Computed values

| Crystal | Space group | Case | Functional | Remark | Result | experiment |
|---|---|---|---|---|---|---|
| B-O5Ta2 | C2/c, no. 15 | - | MACE-MPA-0 (machine-learned potential) | - | volume 12.4 Å³/atom | O5Ta2 (Pmmm): volume = 12.73 Å³/atom (diffraction) |
| Pb2SnNbO6 | P4/mmm | at 10 GPa | r2SCAN | - | density of states within about 0.2 eV of the Fermi level 0.404 states/eV per atom | - |
| rhombohedral As2In5Sb3 | R3m, no. 160 | on the lattice of In5P2Sb3 | PBE | - | calculated band gap 0.00 eV | unstrained InAs0.4Sb0.6 (alloy, F-43m): optical gap = 0.1 eV (298 K, approximate composition of gap minimum; may be raised by Moss-Burstein shift, optical absorption) |
| tetragonal YTaO4 (yttrium tantalum oxide) | P-4m2, no. 115 | - | HSE06@PBE | - | calculated smallest direct gap 4.682 eV | YTaO4 (C2/c): band gap = 5.0 eV (transmittance) |
| tetragonal Ca-Mn-Pb compound CaMnPb2 | I-4m2, no. 119 | -1% biaxial strain in the (001) plane | PBE | - | net magnetic moment 0.00 μB/atom | - |
| rhombohedral MgN2Si | R3m, no. 160 | - | PBE | - | density 3.015 g/cm³; mean distance to the nearest neighbour 1.794 Å; lattice constant a 3.098 Å; lattice constant c 15.98 Å; mean distance from the Si site to its first shell of neighbours 1.645 Å | MgN2Si (Pna21): density = 3140 kg/m³ (ceramic, 300 K) |
| AuAgTe4 | P2/c | - | r2SCAN | - | lowest optical phonon at the zone centre (negative if imaginary) 42.67 cm⁻¹ | - |
| rhombohedral W-Mo compound W6Mo | R-3, no. 148 | +4.5% biaxial strain in the (0001) plane, other dimensions held | GFN1-xTB (tight binding) | - | energy relative to the unstrained cell 103.4 meV/atom; mean in-plane stress, positive in tension 17.88 GPa | - |
| Ba2HfZrO6 | Fm-3m | +1% biaxial strain in the (001) plane | PBEsol | - | mean electron effective mass 0.48 m_e | - |
| tetragonal CuSn2ZnO4 (copper tin zinc oxide) | P4mm, no. 99 | at 6 GPa | r²SCAN+rVV10 | - | change in volume -9.223 % | - |
| ZrTiO4 | I-4m2 | -0.8% biaxial strain in the (001) plane | PBEsol | - | volume 12.7 Å³/atom | - |
| hexagonal Cu-Cd compound Cu2Cd | P63/mmc, no. 194 | +2% uniaxial strain along [11-20], other dimensions held | PET-OMat-S (machine-learned potential) | - | energy relative to the unstrained cell 2.251 meV/atom; uniaxial stress, positive in tension 2.362 GPa | - |
| tetragonal HfTiO4 (hafnium titanium oxide) | I-4m2, no. 119 | -2.4% biaxial strain in the (001) plane | PET-MAD-S 1.6 (machine-learned potential) | - | volume 12.5 Å³/atom | - |
| InGaSeTe | Ima2 | +1.5% biaxial strain in the (001) plane | PBE | - | longest distance from Te to its first shell of neighbours 2.684 Å; strain normal to the (001) plane -1.224 % | - |
| W3MoO12 | I4mm | +1.6% uniaxial strain along [001] | rev-vdW-DF2 | - | calculated band gap 0.30 eV | - |
| LuGaO3 | Cm | - | PBEsol | - | volume 16.3 Å³/atom | - |
| tetragonal Al2PSb | P4/mmm, no. 123 | - | r²SCAN+D3(BJ) | - | density of states within about 0.2 eV of the Fermi level 0.470 states/eV per atom | - |
| InAl5N6 | R3 | on the lattice of GaAl5N6 | PBE | - | mean distance to the nearest neighbour 1.890 Å; mean distance from the In site to its 4 nearest neighbours 2.101 Å | - |
| orthorhombic Hg4CdTe5 (mercury cadmium telluride) | Imm2, no. 44 | - | LDA | - | formation energy -0.18 eV/atom | - |
| hexagonal F2KSbSn2 | P-6m2, no. 187 | at 2 GPa | rev-vdW-DF2 | - | density of states within about 0.2 eV of the Fermi level 0.130 states/eV per atom | - |
| monoclinic Hf3N8Si3 | Pm, no. 6 | - | PET-MAD-S 1.6 (machine-learned potential) | - | lowest optical phonon at the zone centre (negative if imaginary) 59.65 cm⁻¹ | - |
| tetragonal Pb2ZrTiO6 (lead zirconium titanium oxide) | P4/mmm, no. 123 | - | LDA+U | - | hole mass (harmonic mean over directions) 0.438 m_e | - |
| trigonal Ga2Ge2Te5 | P-3m1, no. 164 | on the lattice of Sc2Ge2Te5 | rVV10 | - | density of states within about 0.2 eV of the Fermi level 0.464 states/eV per atom | - |
| trigonal Ta3WC2 (tantalum tungsten carbide) | P3m1, no. 156 | - | r2SCAN | - | volume 13.5 Å³/atom | - |
| CdTe (cadmium telluride) | - | on the lattice of HgTe | PBE+D3 | - | calculated band gap 0.68 eV | unstrained CdTe (F-43m): band gap = 1.56 eV (bulk) |
| HfSe2 | - | sheet | HSE06 | - | calculated band gap 1.33 eV | - |
| cubic Al-Mo-Co compound AlMoCo4 | F-43m, no. 216 | - | PET-OMat-S (machine-learned potential) | - | volume 11.8 Å³/atom | - |
| monoclinic AsGa3PSb | Cm, no. 8 | - | PBEsol | doubtful: it includes the strain energy of another functional's geometry | formation energy -0.22 eV/atom | - |
| Li2Ag | P6/mmm | - | r2SCAN | - | lowest optical phonon at the zone centre (negative if imaginary) -88.91 cm⁻¹ | - |
| cubic Au-Ni-Sn compound Au2NiSn | Fm-3m, no. 225 | - | LDA | - | density of states within about 0.2 eV of the Fermi level 0.541 states/eV per atom; mean Fermi velocity 6.477 10⁵ m/s | - |
| tetragonal As4BNbZn2 | I-4, no. 82 | - | PET-MAD-S 1.6 (machine-learned potential) | - | elastic constant C44 33.38 GPa | - |
| InGaAlN3 | P3m1 | at 1.5 GPa | PBE | - | lattice constant a 3.286 Å; lattice constant c 16.19 Å; density 5.562 g/cm³; mean distance to the nearest neighbour 1.960 Å; shortest distance from In to its first shell of neighbours 2.090 Å; longest distance from In to its first shell of neighbours 2.195 Å | - |